formula	symmetry	system	functional	remark	result	expt.
Ruddlesden-Popper Ba₂SnO₄	-	(001) plane strained biaxially by -0.8%	HSE06	-	calculated lowest direct bandgap 4.781 eV	-
Sr₂P₂O₂S₃	C2/m, No. 12	-	DD-r2SCANH+SOC	-	calculated lowest direct bandgap 1.885 eV	-
GdCuO2	P63/mmc	-	MACE-MPA-0 (machine-learned potential)	-	average volume per atom 16.4 Å^3/atom	-
WNb₂Al	P4/mmm, No. 123	-	PET-OMAD-S (machine-learned potential)	-	average volume per atom 16.6 Å^3/atom	-
Nb₅Mo	Cmmm, No. 65	-	MACE-MPA-0 (machine-learned potential)	-	average volume per atom 17.7 Å^3/atom	-
vacancy-ordered double perovskite Cs₂GeCl₆	Fm3̄m, No. 225	-	HSE06	-	average volume per atom 32.0 Å^3/atom	volume = 29.56 Å³/atom (diffraction)
IrAl₇	Cmmm, No. 65	-	GGA-PBEsol	without LO-TO splitting	ω_max(Γ) 381 cm-1	-
AlHCl	I4/mmm, No. 139	keeping the InHCl lattice	DD-r2SCANH	-	calculated band gap 4.15 eV	-
Sb₂S₂Se	R3m, No. 160	-	rev-vdW-DF2	-	elastic tensor component C33 39.70 GPa; elastic tensor component C44 22.46 GPa; Hill-averaged Poisson ratio 0.236; directionally averaged hole effective mass (harmonic mean) 0.882 m₀	-
Ga3AlP4	R3m	-2.4% uniaxial strain along [0001]	GGA-PBEsol	-	cell parameter a 3.869 angstrom; c-axis lattice parameter 36.81 angstrom; mass density 3.758 g/cm^3; avg. NN distance rNN 2.330 angstrom; shortest Al–neighbor distance in the first coordination shell 2.334 angstrom; longest Al bond length in the first coordination shell 2.352 angstrom	-
MgSiPAs	I2₁2₁2₁, No. 24	-	GGA-PBEsol	-	electron effective mass m* 0.34 m₀	-
Zn₃Y₆Al₂In	Immm, No. 71	-	HSE06	-	calculated band gap 0.00 eV	-
famatinite Cu3SbS4	I-42m	-	r2SCAN+SOC	-	density of states N(E) averaged over approximately EF ± 0.2 eV 0.148 states/eV per atom	-
Mg₅S₃SeTe	Imm2, No. 44	+2.25% shear, axes [100] and [010]	HSE06	-	calculated band gap 2.53 eV	-
LuGe₂TaO₈	I4̄, No. 82	-	LMBJ	-	calculated band gap 4.75 eV	-
SiCl₃	R3̄, No. 148	-	PBEsol+D3	without LO-TO splitting	ω_max(Γ) 605 cm-1	-
Sn₄Ge₃PbSi₂	R3m, No. 160	-	r²SCAN	-	formation energy from the elements 0.17 eV atom⁻¹	-
YSn₂N₃	I4/mmm, No. 139	-	PET-MAD-S 1.6 (machine-learned potential)	without LO-TO splitting	ω_max(Γ) 431 cm-1	-
Sc₄As₃S	Cmmm, No. 65	(001) plane strained biaxially by -1%	PET-MAD-S 1.6 (machine-learned potential)	-	average volume per atom 19.6 Å^3/atom	-
YFI₂	P6₃/mmc, No. 194	under biaxial strain of +3% in the (112̄0) plane, other dimensions fixed	HSE06+D3	-	calculated band gap 3.69 eV	-
Sc2NiAl8	P4/mmm	-	GGA-PBEsol	-	elastic tensor component C33 203.4 GPa; elastic tensor component C44 70.18 GPa; Hill-averaged Poisson ratio 0.200; longitudinal sound speed in the polycrystalline material 7.649 km/s; S-wave velocity of the polycrystalline material 4.684 km/s; θD from the mean sound velocity 607.5 K	-
Na2Mg2PAs	P4mm	-	PET-MAD-S 1.6 (machine-learned potential)	-	G_Hill 29.71 GPa; Young's modulus E in the Hill approximation 71.45 GPa; elastic tensor component C11 90.73 GPa; elastic tensor component C12 5.06 GPa; elastic tensor component C13 21.02 GPa; elastic tensor component C33 84.93 GPa	-
Ba₂BeN₂	I4/mmm, No. 139	-1.5% axial strain in the [100] direction	GW (G0W0 from PBE)	-	calculated band gap 1.53 eV	-
MgTiRhIn	F-43m	-	GGA-PBEsol	-	lowest zone-centre optic mode frequency (negative when imaginary) 156.2 cm-1; optical birefringence (extraordinary minus ordinary) 0.000	-